| Formula | Symmetry | System | Functional | Remark | Result | observed |
|---|---|---|---|---|---|---|
| tetragonal ordered Ba<sub>0.125</sub>Ca<sub>0.875</sub>TeF<sub>6</sub> | #107 | - | r2SCAN0 | - | formation energy from the elements -2.92 eV atom⁻¹ | - |
| TiGeO4 | Cmmm | (010) surface | band alignment in G0W0 (on r2SCAN's bands) | - | G0W0 ionization potential 8.73 eV | - |
| Mg2ZnBeTe4 | Pmn21 | - | HSE06 hybrid DFT | - | calculated lowest direct bandgap 2.82 eV | - |
| hexagonal La<sub>3</sub>Th<sub>2</sub>Si<sub>3</sub>C(20-21) slab | #193 | - | r2SCAN meta-GGA | - | surface energy 0.99 J/m^2 | - |
| FeVO3 | R-3 | - | r2SCAN+U | - | shear modulus 91 GPa; elastic modulus (E) 240 GPa | - |
| Ni6ZnGa5 | P6/mmm | (0001) surface | r2SCAN meta-GGA | - | E<sub>ad</sub> of H using r²SCAN -0.82 eV; E<sub>ad</sub> of Cl using r²SCAN -1.31 eV; hydrogen adsorption energy minus chlorine adsorption energy with the r2SCAN meta-GGA functional 0.49 eV | - |
| hexagonal Ti<sub>2</sub>BP | #194 | - | r2SCAN meta-GGA | - | incompressibility 163 GPa | - |
| monoclinic In<sub>8</sub>Ga<sub>24</sub>BiP<sub>31</sub> (indium gallium bismuth phosphide) | #8 | - | r2SCANh | - | formation energy from the elements -0.47 eV atom⁻¹ | - |
| orthorhombic Lu-Ni compound LuNi(101) slab | #62 | spin-unpolarized | r2SCAN meta-GGA | - | electron work function 2.78 eV | - |
| orthorhombic CsMgHfF<sub>7</sub> (cesium magnesium hafnium fluoride) | #63 | - | r2SCAN+rVV10 | - | formation energy from the elements -3.88 eV atom⁻¹ | - |
| rhombohedral CaLaSi<sub>2</sub>Te<sub>6</sub>(0001) slab | #146 | - | r2SCAN+rVV10 | - | surface energy 0.14 J/m^2 | - |
| monoclinic Hf<sub>10</sub>Ge<sub>9</sub>TeO<sub>40</sub> | #5 | - | r2SCAN meta-GGA | - | average volume per atom 10.5 Å³/atom | - |
| triclinic Gd<sub>8</sub>Fe<sub>7</sub>O<sub>24</sub> (gadolinium iron oxide) | #2 | - | r2SCAN meta-GGA | - | density ρ 7.47 g/cm3; E<sub>compound</sub> − E<sub>competing</sub> phases -6 meV atom⁻¹; cohesive energy 6.13 eV atom⁻¹ | - |
| wurtzite-derived Mg<sub>2</sub>PN<sub>3</sub> | - | - | r2SCAN meta-GGA | - | net magnetization 0.00 Bohr magnetons per atom | - |
| tetragonal zirconium silicon telluride (ZrSiTe) | #129 | - | DFT (PBEsol) | - | shear modulus 53 GPa; elastic modulus (E) 127 GPa | - |
| Pr2CCl2 | R-3m | - | r2SCAN+rVV10 | - | barrier height for layer gliding 1.21 meV/Å²; interlayer slip barrier (harder-to-shear interface if there are two) 1.21 meV/Å² | - |
| hR24-tungsten triboride | - | - | r2SCAN meta-GGA | - | average volume per atom 9.1 Å³/atom | - |
| rhombohedral Li<sub>24</sub>Hf<sub>12</sub>AsN<sub>23</sub> | #146 | neutral N vacancy (V<sub>N</sub>) | r2SCAN meta-GGA | - | change in net spin moment caused by a single vacancy 0.00 Bohr magnetons | - |
| tetragonal Ni₄SmSb₂ | I4/mcm | - | r2SCAN meta-GGA | - | average volume per atom 16.2 Å³/atom | - |
| monoclinic RhSnCl<sub>5</sub> (rhodium tin chloride) | #4 | - | r2SCAN meta-GGA | - | incompressibility 7 GPa | - |
| monoclinic trititanic acid (Ti<sub>3</sub>O<sub>5</sub>(OH)<sub>2</sub>) | #8 | - | HSE06 hybrid DFT | - | calculated lowest direct bandgap 4.72 eV; density ρ 3.15 g/cm3; E<sub>compound</sub> − E<sub>competing</sub> phases 42 meV atom⁻¹ | Ti3O5(OH)2 (layered trititanate, C2/m): band gap = 3.65 eV (nanostructure, UV-vis diffuse reflectance) |
| SnSi9 | Imm2 | (101) surface | r2SCAN meta-GGA | may be polar | surface energy 1.39 J/m^2 | - |
| trigonal ordered NaAgGa<sub>0.25</sub>Al<sub>1.75</sub>O<sub>4</sub>(01-12) slab | #156 | - | r2SCAN meta-GGA | - | surface energy 1.22 J/m^2 | - |
| monoclinic Mn<sub>3</sub>Nb<sub>8</sub>O<sub>16</sub> (manganese niobium oxide) | #8 | - | r2SCAN meta-GGA | - | average volume per atom 12.1 Å³/atom | - |
| trigonal CdGaON | #164 | - | r2SCAN meta-GGA | - | density ρ 6.55 g/cm3; E<sub>compound</sub> − E<sub>competing</sub> phases 201 meV atom⁻¹; cohesive energy 3.66 eV atom⁻¹ | - |
| NaLi5Au3Sn3 | P3m1 | - | r2SCAN+rVV10 | - | average volume per atom 17.6 Å³/atom | - |
| CsHf8Sb4Te8 | P-6m2 | - | r2SCAN+rVV10 | - | density ρ 6.98 g/cm3; E<sub>compound</sub> − E<sub>competing</sub> phases 35 meV atom⁻¹; cohesive energy 4.92 eV atom⁻¹; Fermi-level density of states 0.44 per eV per atom | - |
| AgTiO2F | Ima2 | - | r2SCAN meta-GGA | - | shear modulus 51 GPa; elastic modulus (E) 137 GPa | - |
| tetragonal ZrNiP<sub>2</sub> (zirconium nickel phosphide) | #129 | He interstitial (He<sub>i</sub>) | r2SCAN meta-GGA | - | Δμ<sub>tot</sub> of the cell upon incorporation of a single He atom 0.00 Bohr magnetons | - |
| hexagonal BaZrP<sub>2</sub> (barium zirconium phosphide) | #194 | - | r2SCAN meta-GGA | - | density ρ 4.86 g/cm3; E<sub>compound</sub> − E<sub>competing</sub> phases 30 meV atom⁻¹; cohesive energy 4.99 eV atom⁻¹; Fermi-level density of states 0.14 per eV per atom | - |
| triclinic Sc-Fe compound Sc<sub>2</sub>Fe | #2 | - | r2SCAN meta-GGA | - | average volume per atom 19.8 Å³/atom | - |
| monoclinic LiV<sub>2</sub>Mo<sub>2</sub>O<sub>8</sub>(AsO<sub>4</sub>) | #14 | - | r2SCAN+rVV10 | - | density ρ 3.74 g/cm3; E<sub>compound</sub> − E<sub>competing</sub> phases 60 meV atom⁻¹; cohesive energy 5.54 eV atom⁻¹ | - |